Calculated properties

[HISS] rhombohedral SnZn6SSe6 (R3m): V/N = 26.9 Å^3/atom
[rMS-RPBEl] cubic AlCr (Fd-3m), (110)-plane biaxial strain: -1.5%: V/N = 13.4 Å^3/atom
[PBEsol] rhombohedral Zn3Cd2S3Se2 (R3m), [0001] axis strained uniaxially by +2.4%: V/N = 22.9 Å^3/atom
[HSE06] CsK2Ag3C6 (C2/m): V/N = 27.2 Å^3/atom
[r²SCAN] Zr8SiC3 (R-3m), at 12 GPa: V/N = 17.2 Å^3/atom
[PBEsol] monoclinic In6Al2P2Sb5As (Cm): V/N = 29.9 Å^3/atom
[SevenNet-0 (machine-learned potential)] tetragonal Co2RuNb (I4/mmm) (remark: doubtful: it relaxed to a cell whose proportions differ from the given one's by over 8%): V/N = 13.0 Å^3/atom
[PET-MAD-S 1.6 (machine-learned potential)] trigonal Ag2Mg2Sr3P4 (P-3m1): V/N = 23.3 Å^3/atom
[mBEEF] CdAl2HfO6 (P-6m2): V/N = 12.5 Å^3/atom
[PBEsol] tetragonal CuCs2BrCl6 (I4/mmm): V/N = 29.0 Å^3/atom
[optPBE-vdW] tetragonal SnAuSb (P4222): V/N = 27.2 Å^3/atom
[MACE-MPA-0 (machine-learned potential)] rhombohedral SrB2PbO6 (R-3): V/N = 13.1 Å^3/atom
[r²SCAN] tetragonal ZnNi2Ti (P4/mmm): V/N = 12.5 Å^3/atom
[r²SCAN] tetragonal In2Mn (P4/mmm): V/N = 22.8 Å^3/atom
[PBEsol] tetragonal NiCu3Ti12 (I4/mmm), [110] axis strained uniaxially by +2%: V/N = 15.2 Å^3/atom
[rVV10] Cu2MnGa (Fm-3m): V/N = 13.3 Å^3/atom
[r²SCAN] orthorhombic Pd3Se (Cmcm): V/N = 16.7 Å^3/atom
[vdW-DF-cx] rhombohedral CdCN2 (R-3m), (0001)-plane biaxial strain: -2.4%: V/N = 12.8 Å^3/atom [experiment: unstrained CdCN2 (R-3m): volume 13.10 Å³/atom (diffraction)]
[PET-MAD-S 1.6 (machine-learned potential)] rhombohedral Ga3Rh4Zr (R-3m), (0001)-plane biaxial strain: -2%: V/N = 14.4 Å^3/atom
[r²SCAN] SrAg2Sn2 (P4/nmm): V/N = 25.5 Å^3/atom [experiment: SrAg2Sn2 (I4/mmm): volume 25.58 Å³/atom (diffraction)]
[r²SCAN] Hf6Bi2P (P-62m): V/N = 21.2 Å^3/atom
[vdW-DF2] tetragonal Al2SrS4 (I422): V/N = 25.1 Å^3/atom
[r²SCAN] tetragonal Pd2Ni2Co (I4/mmm): V/N = 12.4 Å^3/atom
[r2SCAN+rVV10] calomel (HgCl): V/N = 27.0 Å^3/atom [experiment: volume 27.35 Å³/atom (diffraction)]
[PBEsol] tetragonal HfRb4Se4 (I-42m), (001)-plane biaxial strain: +2.25%: V/N = 49.4 Å^3/atom
[PBEsol] Zn4SeSTe2 (Ama2): V/N = 24.2 Å^3/atom
[r²SCAN] tetragonal AuFeY2 (P4/mmm), (001)-plane biaxial strain: +1.5% (remark: doubtful): V/N = 22.4 Å^3/atom
[HSE06] tetragonal Al2S3 (I41md): V/N = 24.0 Å^3/atom
[SCAN+rVV10] trigonal Sn3Hf2S6Se4 (P3m1), at p = 1 GPa: V/N = 23.2 Å^3/atom
[PBEsol] tetragonal SrO2 (I4/mmm), at p = 3 GPa: V/N = 13.3 Å^3/atom [experiment: SrO2 (I4/mmm) at ambient pressure: volume 13.76 Å³/atom (diffraction)]
[r2SCAN+rVV10] N-Nb2O5, (100)-plane biaxial strain: -1.5%: V/N = 13.8 Å^3/atom [experiment: unstrained Nb2O5 (C2/c): volume 11.91 Å³/atom (diffraction)]
[PBEsol] monoclinic SnHgAg2S3Se (Pc): V/N = 25.0 Å^3/atom